First-principles data

- diantimony triselenide (Pnma): HSE06+D3 mean atomic volume 25.6 Å3/atom [lab value: volume 26.92 Å³/atom (diffraction)]
- Y3Cu2Ge4 (C2/m): DFT (r2SCAN) mean atomic volume 19.7 Å3/atom
- Ba3NiO4 (Pbam): DFT (r2SCAN) mean atomic volume 18.1 Å3/atom
- FeCo5Ga2 (I4/mmm): DFT (r2SCAN) mean atomic volume 11.6 Å3/atom
- Zr2Zn2Al (I4/mmm): DFT (r2SCAN) mean atomic volume 17.7 Å3/atom
- ordered Hf0.5Zr0.5Ru (Fm-3m): DFT (r2SCAN) mean atomic volume 17.1 Å3/atom
- AcNiZn2 (Cmcm): DFT (r2SCAN) mean atomic volume 20.0 Å3/atom
- W2O3I4 (C2/m): r²SCAN+D4 mean atomic volume 26.8 Å3/atom
- TbSbO4 (P-1): hybrid DFT (HSE06) mean atomic volume 12.6 Å3/atom
- hexagonal Sb2Te (P-3m1): r²SCAN+rVV10 mean atomic volume 31.8 Å3/atom
- NbZn2Ga (P4/mmm): DFT (r2SCAN) mean atomic volume 15.0 Å3/atom
- GdAgSb2 (P4/nmm): DFT (r2SCAN) mean atomic volume 24.9 Å3/atom
- LaFeRhSi2 (P4/nmm): DFT (r2SCAN) mean atomic volume 17.4 Å3/atom
- K2GeH6 (Fm-3m): r²SCAN+rVV10 mean atomic volume 13.1 Å3/atom
- CaHg(CO3)2 (R-3): DFT (r2SCAN) mean atomic volume 12.3 Å3/atom
- SrGa2Te4 (Cccm): r²SCAN+rVV10 mean atomic volume 32.8 Å3/atom [lab value: volume 32.54 Å³/atom (diffraction)]
- SrPd2As2 (I4/mmm): DFT (PBEsol) mean atomic volume 19.4 Å3/atom
- CsTlHg2Se4 (I-42m), no spin: hybrid DFT (HSE06) mean atomic volume 33.4 Å3/atom
- Mg2CdTe3 (Imm2): r²SCAN+rVV10 mean atomic volume 33.8 Å3/atom
- Ta3AlC2 (P63/mmc): rev-vdW-DF2 mean atomic volume 13.2 Å3/atom [lab value: volume 13.32 Å³/atom (293 K, diffraction)]
- Zr2TcRu (Fm-3m): DFT (r2SCAN) mean atomic volume 17.4 Å3/atom
- orthorhombic SiAs2 (Pbam): r²SCAN+rVV10 mean atomic volume 23.2 Å3/atom [lab value: SiAs2 (Pa-3): volume 18.21 Å³/atom (diffraction)]
- TlScMo2O8 (P-3m1): r²SCAN+rVV10 mean atomic volume 17.6 Å3/atom
- lithium orthoplumbate (Cmcm): DFT (r2SCAN) mean atomic volume 10.8 Å3/atom [lab value: volume 10.99 Å³/atom (diffraction)]
- CoTi4S8 (C2/m): DFT (r2SCAN) mean atomic volume 17.7 Å3/atom
- Cu2Al2TeS3 (C2): DFT (r2SCAN) mean atomic volume 20.3 Å3/atom
- Rh3CuZn4 (I4/mmm): DFT (r2SCAN) mean atomic volume 13.1 Å3/atom
- barium trisulfide (P-421m): DFT (r2SCAN) mean atomic volume 25.2 Å3/atom [lab value: BaS3 (P21212): volume 24.16 Å³/atom (diffraction)]
- LaY2Co (Pnma): DFT (r2SCAN) mean atomic volume 27.4 Å3/atom
- AgMgGaTe3 (C2221): r²SCAN+rVV10 mean atomic volume 31.2 Å3/atom
- Ca2Hf7O16 (R-3): PBE0 mean atomic volume 12.2 Å3/atom [lab value: volume 12.21 Å³/atom (diffraction)]
- TaAs (I41md): DFT (r2SCAN) mean atomic volume 17.3 Å3/atom